Computed values

FrAu2CuSe2 (C2/m), -1% uniaxial strain along [010] by r²SCAN -> lattice constant a 9.242 Å, lattice constant b 6.492 Å, lattice constant c 6.495 Å, density 7.180 g/cm³, mean distance to the nearest neighbour 2.586 Å, shortest distance from Fr to its first shell of neighbours 3.723 Å
GaSb₃As₄ (P3̄m1) by MS-B86bl -> volume 23 Å³ per atom
Cs₄H₃F (I4/mmm) by HSE -> lowest optical phonon at the zone centre (negative if imaginary) 38.49 cm⁻¹
ZrSiC₂ (Pmn2₁) by PET-OMAD-S (machine-learned potential) -> shear modulus (Hill average) 136.8 GPa, Young's modulus (Hill average) 334.3 GPa, Poisson's ratio (Hill average) 0.222, longitudinal speed of sound in a polycrystal 8.613 km/s, transverse speed of sound in a polycrystal 5.147 km/s, elastic Debye temperature 750.8 K
D1a WNi₄ by HSE -> energy of formation 0.1 eV per atom
In₅As₃Sb₂ (I4̄m2) by PET-OMAD-S+D3(BJ) (machine-learned potential) (remark: without LO-TO splitting) -> top optical phonon 216 cm⁻¹
Ag₃PS₄ (I4̄2m) by TM -> calculated smallest direct gap 1.436 eV [observed: Ag3PS4 (Pmn21): band gap 2.43 eV (powder, diffuse reflectance)]
InGa4PAs4 (R3m), at 2 GPa by DD-RSH-CAM -> calculated band gap 1.1 eV
In₂Cd₃MgCa₆ (I4mm) by optB86b-vdW (remark: doubtful: it includes the strain energy of another functional's geometry) -> energy of formation -0.4 eV per atom
Mg₄SSeTe₂ (Amm2) by r²SCAN -> lowest optical phonon at the zone centre (negative if imaginary) 42.98 cm⁻¹
Mg₂GeO₄ (Imma), at 12 GPa by r²SCAN -> lowest optical phonon at the zone centre (negative if imaginary) 166.0 cm⁻¹, mean electronic relative permittivity 3.128, long-wavelength refractive index (mean over directions) 1.769 [observed: Mg2GeO4 (Fd-3m) at ambient pressure: refractive index 1.769 (powder, at 589 nm, grain immersion in white light)]
Al₃Mn₅ (Im3̄m) by MACE-MPA-0 (machine-learned potential) -> bulk modulus 108 GPa
HfZr3Cu2 (P4mm) by HSE -> density of states within about 0.2 eV of the Fermi level 0.457 states/eV per atom
AlGa₃N₂P₂ (P3m1), on the lattice of Ga3AlN2As2 by r²SCAN -> density of states within about 0.2 eV of the Fermi level 0.059 states/eV per atom
Ca₂N₂H (C2/c), on the lattice of Ba2N2H by DFT-LDA -> density of states within about 0.2 eV of the Fermi level 0.620 states/eV per atom
La₄N₂S₃ (C2/c), +1.5% uniaxial strain along [010] by GGA-PBEsol -> lowest optical phonon at the zone centre (negative if imaginary) 73.39 cm⁻¹, mean electronic relative permittivity 7.292, long-wavelength refractive index (mean over directions) 2.700
ZrGeO₄ (I4₁/a) by DFT-LDA (remark: without LO-TO splitting) -> top optical phonon 777 cm⁻¹ [observed: highest zone-centre phonon 802 cm⁻¹ (powder, Raman spectroscopy)]
alpha-VSr₂O₄, +2.4% biaxial strain in the (100) plane by r²SCAN -> density of states within about 0.2 eV of the Fermi level 0.280 states/eV per atom, spin polarisation near the Fermi level 98.56 %, largest spin moment on one atom 0.858 μB, energy relative to the unstrained cell 12.44 meV/atom, mean in-plane stress, positive in tension 6.067 GPa
NbNaK₂Se₄ (I4̄2m) by DFT-LDA -> energy of formation -1.0 eV per atom
SnBaO₂ (Pmmn) by HSE -> calculated smallest direct gap 2.232 eV
Pd₂Ni₃Co (P3m1), on the lattice of CoNi3Cu2 by TASK -> net moment 0.7 μB per atom
AgTaHf (P4/nmm) by HSE12 -> calculated band gap 0.0 eV
PdCoNb₄Ti₆ (I4/mmm), +1.5% biaxial strain in the (110) plane by HSE -> volume 16 Å³ per atom
In4AlGaN4Sb2 (P1) by r²SCAN -> calculated band gap 0.0 eV
In₂Au₄La (I4/mmm) by r²SCAN -> density of states within about 0.2 eV of the Fermi level 0.314 states/eV per atom
Mo₅Ti (P4/mmm) by HSE -> density of states within about 0.2 eV of the Fermi level 0.393 states/eV per atom
GaInSc₂N₄ (P3m1), -0.8% uniaxial strain along [0001] by GGA-PBEsol -> volume 14 Å³ per atom
MgYZnGa (F-43m) by r²SCAN (remark: without LO-TO splitting) -> top optical phonon 215 cm⁻¹
Ga₃BP₄ (R3m), +1% uniaxial strain along [0001] by GGA-PBEsol -> lowest optical phonon at the zone centre (negative if imaginary) 68.97 cm⁻¹
CsRbTe (P4/nmm) by RS-DDH -> calculated band gap 3.0 eV
ZrTeH2 (R-3m) by DFT-LDA -> calculated band gap 0.0 eV
Hg₃CdTe₄ (R3m), at 1.5 GPa by r²SCAN (remark: without LO-TO splitting) -> top optical phonon 154 cm⁻¹